cubic Ti3Cu (No. 221) | SevenNet-0 (machine-learned potential) | mean atomic volume 15.7 Å³ per atom; vs experiment: Ti3Cu (P4/mmm): volume = 15.53 Å³/atom (diffraction)
monoclinic CrPd2Cu6 (No. 12) | DFT (PBEsol) | mean atomic volume 12.4 Å³ per atom
CsNa2PO4 (I-42m) | optB88-vdW | mean atomic volume 15.7 Å³ per atom
orthorhombic KLaHf2O6 (No. 38), initial symmetry: Cm (No. 8) | r2SCAN meta-GGA | mean atomic volume 13.7 Å³ per atom